formula & space group & theory & remark & result & experiment \\
\hline
BeAu$_2$SiSe$_4$ & I-42m & PET-OMAD-S (machine-learned potential) & - & elastic constant C44 39.31 GPa; highest zone-centre vibration of the computed cell 484.4 cm⁻¹; Poisson's ratio (Hill average) 0.342; longitudinal speed of sound in a polycrystal 3.839 km/s; transverse speed of sound in a polycrystal 1.880 km/s; elastic Debye temperature 225.1 K & - \\
In$_4$Ga$_3$Sb$_2$As$_5$ & R3m & r2SCAN & - & calculated band gap 0.00 eV & - \\
hexagonal CrSi$_2$ & - & r2SCAN & - & volume 11.6 Å³ per atom & volume = 12.02 Å³/atom (diffraction) \\
Ba$_2$FeAuN & P4/mmm & r2SCAN & - & calculated band gap 0.00 eV & - \\
TiWRuAl$_3$ & Amm2 & SevenNet-0 (machine-learned potential) & - & bulk modulus 163 GPa & - \\
BaCdH$_2$O$_2$At$_2$ & Cm & PET-MAD-S 1.6+D3(BJ) (machine-learned potential) & without LO-TO splitting & top optical phonon 3697 cm⁻¹ & - \\
YAgAl & P-62m & r2SCAN & - & resistivity from phonons at 300 K (in the basal plane) 39.14 μΩ cm; resistivity from phonons at 300 K (along c) 26.24 μΩ cm; electron-phonon coupling constant λ 0.410; electrons' mean free path at 300 K 5.172 nm & - \\
ordered GaP$_{0.25}$As$_{0.25}$Sb$_{0.5}$ & Amm2 & HSE03 & - & calculated band gap 0.53 eV & - \\